Calculated properties

With PET-OMAD-S (machine-learned potential), we obtain for Hg5 Se4 Te1 [#44] a G_Hill of 13.15 GPa, an E_Hill of 36.06 GPa, a νH of 0.371, a polycrystalline longitudinal elastic wave velocity vl of 2.823 km s⁻¹, a transverse wave speed cT in a polycrystalline solid of 1.280 km s⁻¹ and a Debye temperature derived from elastic moduli of 138.4 K.

With DFT (PBEsol), we obtain for Ba1 O6 Pb1 Zr2 [#225] a G_Hill of 89.94 GPa, an E_Hill of 228.6 GPa, an elastic constant C11 of 322.4 GPa, an elastic constant C12 of 88.11 GPa and an elastic constant C44 of 75.30 GPa.

With PET-OMat-S (machine-learned potential), we obtain for Au1 Bi1 In1 Ni3 [#156] a G_Hill of 23.65 GPa, an E_Hill of 66.42 GPa, an elastic constant C11 of 156.9 GPa, an elastic constant C12 of 107.6 GPa, an elastic constant C13 of 86.05 GPa and an elastic constant C33 of 168.6 GPa.

In experiments on Ti (P63/mmc), the shear modulus is 46 GPa (ultrasonic pulse-echo), the Young's modulus is 117 GPa (hcp), the C11 is 162 GPa (hcp alpha, single crystal, ultrasonic), the C12 is 90 GPa (single crystal), the C13 is 69 GPa (α, hexagonal close-packed, single crystal, 298 K, adiabatic) and the C33 is 181 GPa (hcp). Calculations on α-Ti [P63/mmc] with EAM (force field) yield a G_Hill of 48.89 GPa, an E_Hill of 128.0 GPa, an elastic constant C11 of 169.1 GPa, an elastic constant C12 of 83.07 GPa, an elastic constant C13 of 76.79 GPa and an elastic constant C33 of 192.4 GPa.

With MACE-MPA-0 (machine-learned potential), we obtain for Co3 Fe3 Ga2 Ir2 [#99] a G_Hill of 88.78 GPa, an E_Hill of 232.9 GPa, an elastic constant C11 of 292.8 GPa, an elastic constant C12 of 163.1 GPa, an elastic constant C13 of 172.3 GPa and an elastic constant C33 of 257.0 GPa.

With PET-OMat-S (machine-learned potential), we obtain for Zr2CoAg [Amm2] a G_Hill of 24.56 GPa, an E_Hill of 68.60 GPa, a νH of 0.397, a polycrystalline longitudinal elastic wave velocity vl of 4.285 km s⁻¹, a transverse wave speed cT in a polycrystalline solid of 1.775 km s⁻¹ and a Debye temperature derived from elastic moduli of 225.7 K.

When SnS (Pnma) is measured, the shear modulus is 14.5 GPa (ultrasonic pulse echo) and the Young's modulus is 39.6 GPa (ultrasonic pulse echo). Calculations on α-SnS [Pnma] with vdW-DF2 yield a G_Hill of 10.25 GPa and an E_Hill of 26.42 GPa.

Calculations on Ba1 Cl4 Sr1 [#123] with DFT (PBEsol) yield a G_Hill of 13.48 GPa, an E_Hill of 35.91 GPa, an elastic constant C11 of 52.61 GPa, an elastic constant C12 of 31.13 GPa and an elastic constant C13 of 22.09 GPa.

Calculations on HfWN2 [P-6] with PET-MAD-S 1.6 (machine-learned potential) yield a G_Hill of 159.6 GPa, an E_Hill of 403.0 GPa, an elastic constant C11 of 457.9 GPa, an elastic constant C12 of 204.7 GPa, an elastic constant C13 of 161.7 GPa and an elastic constant C33 of 576.3 GPa.

Calculations on Al2CS [P3m1] with PET-OMAD-S (machine-learned potential) yield a G_Hill of 60.39 GPa, an E_Hill of 150.2 GPa, an elastic constant C11 of 218.2 GPa, an elastic constant C12 of 71.79 GPa, an elastic constant C13 of 36.38 GPa and an elastic constant C33 of 169.2 GPa.

With MACE-MPA-0 (machine-learned potential), we obtain for Ge1 Pt8 Si7 [#8] a G_Hill of 63.15 GPa and an E_Hill of 170.3 GPa.

With MACE-MPA-0+D3(BJ) (machine-learned potential), we obtain for HfGe2SiO8 [Cmmm] a G_Hill of 139.5 GPa, an E_Hill of 349.8 GPa, a νH of 0.253, a polycrystalline longitudinal elastic wave velocity vl of 7.882 km s⁻¹, a transverse wave speed cT in a polycrystalline solid of 4.530 km s⁻¹ and a Debye temperature derived from elastic moduli of 700.8 K.

Calculations on Al2 Cd1 Ge1 O6 [#146] with SevenNet-l3i5 (machine-learned potential) yield a G_Hill of 87.82 GPa, an E_Hill of 227.9 GPa, an elastic constant C11 of 346.4 GPa, an elastic constant C12 of 156.1 GPa, an elastic constant C13 of 96.34 GPa and an elastic constant C33 of 313.1 GPa.

Calculations on O4 Pb1 Zn2 [#227] with SevenNet-0+D3(BJ) (machine-learned potential) yield a G_Hill of 29.44 GPa, an E_Hill of 82.46 GPa, an elastic constant C11 of 152.6 GPa, an elastic constant C12 of 130.8 GPa and an elastic constant C44 of 55.69 GPa.

With PET-OMat-S+D3(BJ) (machine-learned potential), we obtain for Al3 As1 P1 Sb1 [#8] a G_Hill of 36.57 GPa, an E_Hill of 93.41 GPa, a νH of 0.277, a hardness (Vickers, empirical estimate) of 5.522 GPa, a polycrystalline longitudinal elastic wave velocity vl of 5.744 km s⁻¹ and a transverse wave speed cT in a polycrystalline solid of 3.189 km s⁻¹.

With PET-MAD-S 1.6 (machine-learned potential), we obtain for Cd1 Mg3 S1 Te3 [#25] a G_Hill of 14.61 GPa, an E_Hill of 39.16 GPa, a νH of 0.340, a polycrystalline longitudinal elastic wave velocity vl of 3.863 km s⁻¹, a transverse wave speed cT in a polycrystalline solid of 1.903 km s⁻¹ and a Debye temperature derived from elastic moduli of 202.8 K.